DFT results

Calculations on AgFe6VO12 (space group P-1) with r2SCAN yield a largest local magnetic moment (spin contribution) of 4.020 μB.
With r2SCAN, we obtain for BaSrHfTiO<sub>6</sub> (space group Pmmm) ((100) plane strained biaxially by -1%) (remark: doubtful) a direction-averaged hole mass m<sub>h</sub> (harmonic mean) of 1.294 m_e.
Calculations on TaNbP<sub>2</sub> (space group Imm2) with PBEsol yield a mean atomic volume of 16 Å³ per atom.
Calculations on Na<sub>2</sub>CaNI (space group P4/mmm) (-1.5% uniaxial strain parallel to [100]) with PET-OMat-S (machine-learned potential) yield a mean atomic volume of 23 Å³ per atom.
With SevenNet-0 (machine-learned potential), we obtain for GaIn<sub>3</sub>As<sub>4</sub> (space group Pmm2) a mean atomic volume of 28 Å³ per atom.
Calculations on Fe<sub>2</sub>Pt<sub>3</sub>PdNi<sub>2</sub> (space group Pmm2) (-2.4% uniaxial strain parallel to [001]) with PBEsol yield a N(E) within ~0.2 eV of E<sub>F</sub> of 0.932 states/eV per atom, a spin polarization around the Fermi energy of -52.08 %, a largest local magnetic moment (spin contribution) of 3.097 μB, an elastic strain energy of 4.110 meV atom⁻¹ and a uniaxial stress σ (positive in tension) of -3.939 GPa.
Calculations on TaRuRhCo (space group Pmmm) (at 7.5 GPa) with WC yield a N(E) within ~0.2 eV of E<sub>F</sub> of 0.912 states/eV per atom and a Fermi velocity averaged over the Fermi surface of 3.831 10⁵ m/s.
With PBE, we obtain for GaAlSeO<sub>6</sub> (space group P-42<sub>1</sub>m) a direction-averaged hole mass m<sub>h</sub> (harmonic mean) of 1.509 m_e, an arithmetic mean of the Voigt and Reuss shear moduli of 112.4 GPa, an E<sub>Hill</sub> of 281.2 GPa, an elastic stiffness c11 of 252.3 GPa and an elastic stiffness c12 of 139.9 GPa.
With SCAN, we obtain for HfSi<sub>3</sub>O<sub>8</sub> (space group C2/m) a calculated electronic band gap of 4.0 eV.
Calculations on RuIr (space group P-6m2) (+1% biaxial strain parallel to (10-10), zero out-of-plane strain) with PET-OMat-S (machine-learned potential) yield an elastic strain energy of 6.548 meV atom⁻¹ and an average of the two in-plane principal stresses (tension taken as positive) of 7.172 GPa.
With HSE06@PBE, we obtain for InGaN2 (space group P3m1) a calculated electronic band gap of 1.3 eV. Experimentally, In0.5Ga0.5N (alloy, wurtzite, P63mc) has a band gap of 1.75 eV (film, 295 K, optical absorption).
Calculations on B<sub>3</sub>N<sub>2</sub>P (space group Imm2) with GFN1-xTB (tight binding) yield an arithmetic mean of the Voigt and Reuss shear moduli of 230.3 GPa, an E<sub>Hill</sub> of 538.7 GPa, a Poisson's ratio from the Hill-averaged bulk and shear moduli of 0.170, a Vickers hardness (empirical model) of 34.77 GPa and an isotropic aggregate V<sub>P</sub> of 13.35 km s⁻¹.
Calculations on Sb<sub>2</sub>CO<sub>5</sub> (space group Imm2) with r²SCAN+D3(BJ) yield a calculated E<sub>g</sub> (direct) of 1.683 eV.
Calculations on monoclinic Cu<sub>2</sub>SnS<sub>3</sub> ((001) plane strained biaxially by -2%) with LDA yield an elastic strain energy of 7.501 meV atom⁻¹ and an average of the two in-plane principal stresses (tension taken as positive) of -3.177 GPa.
With PBE, we obtain for In<sub>2</sub>Ga<sub>3</sub>AlN<sub>6</sub> (space group Pm) ((001) plane strained biaxially by -0.75%) a mean atomic volume of 13 Å³ per atom.
With PBEsol, we obtain for monoclinic HfO2 (space group P21/c) (-1% biaxial strain in the (010) plane) a distance from oxygen to the furthest atom in its first coordination sphere of 2.214 Å and a strain component in the direction normal to (010) of 0.759 %.
Calculations on SiSn (space group P63mc) with PBEsol yield a S-wave velocity of the polycrystalline material of 2.872 km s⁻¹ and a θ<sub>D</sub> from elastic constants of 316.6 K.
With LDA, we obtain for PdCoPt<sub>3</sub>Ni<sub>3</sub> (space group P-4m2) a net magnetic moment μ of 0.6 μB/atom.
With PBEsol, we obtain for TaNbC<sub>2</sub> (space group P-3m1) a mean atomic volume of 12 Å³ per atom.
With r2SCAN, we obtain for BaSnO<sub>3</sub> (space group Imma) (starting from the Imma phase) (remark: doubtful: it includes the strain energy of another functional's geometry) an E<sub>f</sub> of -2.5 eV atom⁻¹.
Calculations on Tl<sub>2</sub>Ge<sub>2</sub>Cl<sub>3</sub>Br<sub>3</sub> (space group P-4m2) (under 1 GPa) with PBEsol yield a unit-cell edge length a of 5.205 Å, a cell length c of 10.41 Å, a calculated density of 5.298 g/cc, an avg. NN distance r<sub>NN</sub> of 2.793 Å, a minimum first-shell coordination distance d<sub>min</sub> of Cl of 2.513 Å and a distance from chlorine to the furthest atom in its first coordination sphere of 2.602 Å.
With GW (G0W0 from LDA), we obtain for HfSSe (space group P3m1) ((0001) plane strained biaxially by -1.5%) a calculated E<sub>g</sub> (direct) of 1.972 eV.
With r2SCAN, we obtain for HfZr<sub>3</sub>O<sub>8</sub> (space group Amm2) ((010) plane strained biaxially by -1%) a distance from oxygen to the furthest atom in its first coordination sphere of 2.602 Å and a strain component in the direction normal to (010) of 0.792 %.
With LDA, we obtain for CrN (space group P-6m2) a mean atomic volume of 8 Å³ per atom. In the lab, CrN (Fm-3m) shows a volume of 8.92 Å³/atom (diffraction).